Simulation summary

Compound  Space group  System  Method  Remark  Result  experiment
Sr₃SO₆  -  2D sheet  GLLB-SC  doubtful  hole eff. mass (directional harmonic avg.) 1.940 m₀  -
Co₂PtNi  No. 65  -  GGA-PBEsol  -  net magnetic moment μ 1.11 μB/atom  -
TiNbSi₄  No. 139  in the unit cell of ScNbSi₄  GGA-PBEsol  -  DOS near EF (about ±0.2 eV) 0.755 states/eV per atom  -
Be₂Zn₂STe₃  No. 8  -  PET-OMAD-S (machine-learned potential)  without LO-TO splitting  highest-frequency Γ mode without LO–TO splitting 547 1/cm  -
HfZrO4  P21/c  +3.38% shear strain between [001] and [010]  HSE06@PBE  -  calculated min. direct gap 5.725 eV  -
TiAgAl2  P4/mmm  -  r²SCAN  without LO-TO splitting  highest-frequency Γ mode without LO–TO splitting 342 1/cm  -
Ge₂Sb₂Se₅  No. 164  -  rev-vdW-DF2  -  theoretical density 5.764 g/cm³; mean nearest-neighbour (NN) spacing 2.816 Å; unit-cell edge length a 4.028 Å; lattice constant c 16.07 Å; Sb-site bond length averaged over the 3 nearest neighbours 2.808 Å  -
BaPbZr₂O₆  No. 121  -  GGA-PBE  -  calculated min. direct gap 3.385 eV  -
Zr₂TiS₃Se₃  No. 156  -  rSCAN  doubtful: it includes the strain energy of another functional's geometry  heat of formation -1.57 eV atom⁻¹  -
AgP2SbSe6  C2  -  r2SCAN+D3(BJ)  -  volume per atom 25.6 Å3/atom  -
ZrSnS₄  -  2D sheet, uniaxial strain of +2.4% in the sheet plane, transverse to the shortest primitive vector, no Poisson relaxation  r²SCAN  -  CBM depth below vacuum 6.31 eV  -
CsRbH₂  No. 123  -  GGA-PBEsol  -  heat of formation -0.17 eV atom⁻¹  -
Ba₂TiSnO₆  No. 123  -1.5% biaxial strain in (001), no Poisson relaxation  GGA-PBEsol  -  mean nearest-neighbour (NN) spacing 2.147 Å; shortest Sn nearest-neighbour distance 2.003 Å; distance from Sn to its farthest first-shell neighbor 2.101 Å  -
calcite-type InBO3  R-3c  -  RPBE+U  -  me* 0.45 m₀  -
PbGe3Si2N8  C2  -  GGA-PBEsol  -  Pb-site bond length averaged over the 4 nearest neighbours 2.075 Å  -
MgCdZn₄O₆  No. 10  biaxial ε∥ = +0.8%, (001) plane  mBJ  -  me* 0.31 m₀  -
SrYGaO₄  No. 107  -  GGA-PBE  -  me* 0.60 m₀  -
C15 CaAl₂  -  -  rev-vdW-DF2  -  incompressibility 52 GPa  bulk modulus = 47 GPa
Cd₂SeTe  No. 160  -  PBE+D3(BJ)  -  heat of formation -0.42 eV atom⁻¹  -
HfSnS₂Se₂  No. 156  biaxial ε∥ = -4.5%, (0001) plane  PBEsol0  -  calculated E_gap 1.43 eV  -
W₂CoB₂  No. 71  under an applied pressure of 6 GPa  GGA-PBEsol  -  volume per atom 9.9 Å3/atom  W2CoB2 (Immm) at ambient pressure: volume = 10.26 Å³/atom (diffraction)
HgZnSe₂  No. 156  under an applied pressure of 1.5 GPa  r2SCAN0  -  calculated E_gap 1.24 eV  -
CdCoO₃  No. 123  relaxed from P4/mmm  PW91  -  calculated E_gap 0.00 eV  -
MoIrGe₂  No. 4  biaxial ε∥ = -1.6%, (001) plane  r²SCAN  -  calculated E_gap 0.00 eV  -